According to DFT-r2SCAN, Ti2Nb3 (space group I4/mmm, #139) has a volume per atom of 17.8 Å³/atom.
According to DFT-r2SCAN, LuGaO3 (space group P63cm, #185) has a volume per atom of 11.8 Å³/atom.
According to r²SCAN+rVV10, Li2HgTl (space group P4/mmm, #123) has a volume per atom of 18.7 Å³/atom.
According to optB86b-vdW, BaCaSn (space group Pnma, #62) has a volume per atom of 36.9 Å³/atom.
According to DFT-r2SCAN, Mg3HgS4 (space group Pmn21, #31) has a volume per atom of 23.5 Å³/atom.
At the DFT-r2SCAN level, YCo9Si2 (space group I41/amd, #141) shows a volume per atom of 12.2 Å³/atom.
At the DFT-r2SCAN level, Sr2NiIr2 (space group P4/mbm, #127) shows a volume per atom of 20.9 Å³/atom.
At the r²SCANh level, Hg2WO4 (space group C2/c, #15) shows a volume per atom of 16.3 Å³/atom.
At the HSE06+D3 level, Ca3AsP2 (space group P-62m, #189) shows a volume per atom of 23.6 Å³/atom.
According to DFT-r2SCAN, zircon ThGeO4 has a volume per atom of 14.4 Å³/atom. Experiment gives it a volume of 14.24 Å³/atom (diffraction).
According to r²SCAN+U+rVV10, quadruple perovskite SrCu3Sn4O12 has a volume per atom of 11.3 Å³/atom.
At the DFT-r2SCAN level, CoOs3 (space group I4/mmm, #139) shows a volume per atom of 13.8 Å³/atom.
According to DFT-r2SCAN, Ca2Pd3 (space group Immm, #71) has a volume per atom of 20.9 Å³/atom.
According to DFT-r2SCAN, MgSc2S3 (space group P-3m1, #164) has a volume per atom of 17.8 Å³/atom.
According to vdW-DF-cx, HfAs2 (space group Pnma, #62) has a volume per atom of 18.4 Å³/atom.
At the DFT-r2SCAN level, HfSiSe (space group P4/nmm, #129) shows a volume per atom of 19.3 Å³/atom. As measured, HfSiSe (P4/nmm) has a volume of 18.27 Å³/atom (diffraction).
At the r²SCAN+rVV10 level, LiHfSe2 (space group P-3m1) shows a volume per atom of 19.5 Å³/atom.
At the DFT-r2SCAN level, InSbO4 (space group P21/c) shows a volume per atom of 12.2 Å³/atom.
According to DFT-r2SCAN, Ba2ThZrO6 (space group C2/m, #12) has a volume per atom of 16.5 Å³/atom.
According to r²SCAN+U, Cu2CoSiO5 (space group C2/c, #15) has a volume per atom of 10.6 Å³/atom.
According to DFT-r2SCAN, Zr4CoGa (space group P4/mcc, #124) (no spin) has a volume per atom of 19.5 Å³/atom.
At the DFT-r2SCAN level, Li2Cu3 (space group P-1, #2) shows a volume per atom of 13.2 Å³/atom.
According to DFT-r2SCAN, Ti4Rh7Si6 (space group Im-3m, #229) has a volume per atom of 14.1 Å³/atom.
According to DFT-r2SCAN, MgIn5S8 (space group R-3m, #166) has a volume per atom of 23.2 Å³/atom.